DFT results

Formula & Symmetry & Case & Functional & Remark & Result & expt. \\
\hline
La2NaS6Ta & R3, No. 146 & - & DFT-r2SCAN & - & average ε∞ 6.584; mean long-wavelength refractive index 2.566; birefringence (ne − no) -0.012 & - \\
AsIrSe & P213, No. 198 & - & DFT-PBEsol & - & average ε∞ 17.10; mean long-wavelength refractive index 4.136; birefringence (ne − no) 0.000 & - \\
C2CuNa & P4/mmm, No. 123 & -2% biaxial strain in the (110) plane & r2SCAN+D4 & doubtful & average ε∞ 4.853; mean long-wavelength refractive index 2.203 & - \\
HfO12Sn3Zn4 & P-1, No. 2 & - & r2SCAN+D3(BJ) & - & average ε∞ 4.464; mean long-wavelength refractive index 2.113 & - \\
Ca2In4O3S5 & Cm, No. 8 & - & DFT-PBEsol & doubtful & average ε∞ 6.043; mean long-wavelength refractive index 2.458 & - \\
Ca2MgBiAs & Cmc21 & - & DFT-PBEsol & doubtful & average ε∞ 11.78; orientation-averaged phonon thermal conductivity at 300 K 1.304 W/(m·K); average lattice thermal conductivity of the isotopically pure crystal at 300 K 1.317 W/(m·K); mean long-wavelength refractive index 3.432 & - \\
ordered Cd0.5Zn0.5Sn0.5Ge0.5O2 & Pm, No. 6 & - & DFT (LDA) & doubtful & average ε∞ 9.047; mean long-wavelength refractive index 3.008 & - \\
ordered Sn0.75Si0.25S2 & P-4, No. 81 & - & DFT-PBEsol & - & average ε∞ 5.901; orientation-averaged phonon thermal conductivity at 300 K 1.380 W/(m·K); lattice thermal conductivity perpendicular to the c axis at 300 K 1.321 W/(m·K); κL along the c axis at 300 K 1.499 W/(m·K); average lattice thermal conductivity of the isotopically pure crystal at 300 K 1.390 W/(m·K); mean long-wavelength refractive index 2.429 & - \\
AsCaMgN3 & P21, No. 4 & - & DFT-PBEsol & - & average ε∞ 4.985; mean long-wavelength refractive index 2.233 & - \\
Ba2Cl2MgO2 & C2/m, No. 12 & - & r2SCAN+D3(BJ)-ATM & - & average ε∞ 3.265; mean long-wavelength refractive index 1.807 & - \\
ordered Na0.5Li0.5BeBi & P-3m1, No. 164 & - & DFT-r2SCAN & doubtful & average ε∞ 11.66; mean long-wavelength refractive index 3.415 & - \\
KScTe2 & R3m, No. 160 & - & DFT-PBEsol & doubtful & average ε∞ 8.566; mean long-wavelength refractive index 2.927 & - \\
F6GaNb & P312, No. 149 & +1.6% biaxial strain in the (0001) plane, other dimensions held & DFT-PBEsol & - & average ε∞ 2.448; mean long-wavelength refractive index 1.565; birefringence (ne − no) 0.051 & - \\
ordered Sr1.5Ca0.5NBr & R-3m, No. 166 & - & DFT-r2SCAN & - & average ε∞ 4.784; mean long-wavelength refractive index 2.187 & - \\
Ag2BeBr4 & I-42m, No. 121 & - & DFT-r2SCAN & - & average ε∞ 3.428; mean long-wavelength refractive index 1.851; birefringence (ne − no) -0.001 & - \\
BrCs2I3Pb & Immm, No. 71 & - & DFT (LDA) & doubtful & average ε∞ 4.389; mean long-wavelength refractive index 2.095 & - \\
Cu2LaLuO2Te2 & P4mm, No. 99 & - & DFT-PBEsol & doubtful & average ε∞ 9.735; mean long-wavelength refractive index 3.120 & - \\
KLi2BiS4 & I-42m & - & DFT-PBEsol & doubtful & average ε∞ 6.059; mean long-wavelength refractive index 2.462 & - \\
Mg5AsP7 & Cm & - & DFT-r2SCAN & doubtful & average ε∞ 10.75; mean long-wavelength refractive index 3.278 & - \\
NiSbY & F-43m, No. 216 & -1.2% biaxial strain in the (001) plane & DFT-PBEsol & doubtful & average ε∞ 18.11; orientation-averaged phonon thermal conductivity at 300 K 10.54 W/(m·K); lattice thermal conductivity perpendicular to the c axis at 300 K 10.85 W/(m·K); κL along the c axis at 300 K 9.919 W/(m·K); average lattice thermal conductivity of the isotopically pure crystal at 300 K 10.83 W/(m·K); mean long-wavelength refractive index 4.256 & unstrained NiSbY (F-43m): thermal conductivity = 2.3 W/(m K) (300 K, lattice part) \\
AlHg2LiSe4 & I-4, No. 82 & +2% biaxial strain in the (110) plane & DFT-r2SCAN & doubtful & average ε∞ 6.971; mean long-wavelength refractive index 2.640 & - \\
AlInO6W & P312, No. 149 & +2% biaxial strain in the (10-10) plane & r2SCAN+D3(BJ) & - & average ε∞ 5.309; mean long-wavelength refractive index 2.304 & - \\
Au4Se4IBr3 & P1 & - & HLE16 & doubtful & average ε∞ 8.792; mean long-wavelength refractive index 2.965 & - \\
Li3Ti3Ir3SnSi2 & Imm2 & - & DFT-r2SCAN & - & average ε∞ 17.09; mean long-wavelength refractive index 4.135 & - \\